DFT results

Calculations on Ta2WMoS8 (Cm) with PBE+D3(BJ) yield a heat of formation of -1.07 eV/atom.
With DFT-r2SCAN, we obtain for the (001) facet of FeB-type TiSi (Pnma) (9.9 Å film) a density of states within about 0.2 eV of the Fermi energy of 0.770 states/eV per atom.
Calculations on tetradymite (Bi2Te2S) (R-3m) with r2SCAN+D3(BJ) yield a calculated lowest direct band-gap energy E_dir of 0.583 eV. Experiment gives it a band gap of 0.22 eV (polycrystal, from the Seebeck coefficient against temperature).
With DFT-HSE06, we obtain for the (111) facet of cuprite (Cu2O) (9.7 Å film) a calculated band gap Eg of 1.92 eV. As measured, bulk Cu2O (Pn-3m) has a band gap of 2.1 eV (298 K).
With PBE+D3, we obtain for the (001) facet of GeSiO4 (P-42_1m) (16.7 Å film) a CBM depth below vacuum of 5.38 eV.
With r2SCAN+rVV10+SOC, we obtain for the (100) facet of Hf2CSi (Pmn2_1) (8.0 Å film) a density of states within about 0.2 eV of the Fermi energy of 0.489 states/eV per atom.
With DFT-r2SCAN, we obtain for SnGeCSi5 (Amm2) (remark: doubtful: the average over energy may be far from the value at the Fermi level itself, and can even change the other way) a density of states within about 0.4 eV of the Fermi energy of 0.240 states/eV per atom.
Calculations on the (110) facet of TiTaSi4 (F222) (6.2 Å film) with AM05 yield an electron work function of 3.99 eV.
With DFT-PBE, we obtain for a Sb(Se) center in a sheet of In2SeS (11.1% Sb) a thickness excluding van der Waals radii of 5.808 Å, a mean distance between the dopant and its 3 nearest neighbours of 2.874 Å and a relative change in area per atom of -0.112 %.
Calculations on the (11-20) facet of PbSnSe2 (R-3m) (13.0 Å film) with DFT-r2SCAN yield an E_surf of 0.24 J/m2.
Calculations on YbZrSi2 (Amm2) with MACE-MPA-0 (machine-learned potential) yield a heat of formation of -0.64 eV/atom.
With MACE-MPA-0 (machine-learned potential), we obtain for the (100) facet of LaNiZnSi (Cmmm) (10.4 Å film) an E_surf of 1.13 J/m2.
Calculations on a sheet of In2GaSeS3 (P3m1) (1 layer) with r2SCAN+rVV10 yield a density of states within about 0.2 eV of the Fermi energy of 0.421 states/eV per atom.
Calculations on a Sc(Ti) center in Li5TiNAs2 (P4/mmm) (1 in 4) with DFT-PBEsol yield a density of states within about 0.4 eV of the Fermi energy of 0.216 states/eV per atom.
With PET-MAD-S 1.6 (machine-learned potential), we obtain for Bi2Sb2Se3Te3 (Cm) (remark: without LO-TO splitting) an ω_max(Γ) of 184 cm⁻¹.
With PET-MAD-S 1.6 (machine-learned potential), we obtain for Zn4SeO3 (P-43m) a volume of 14.0 A^3/atom.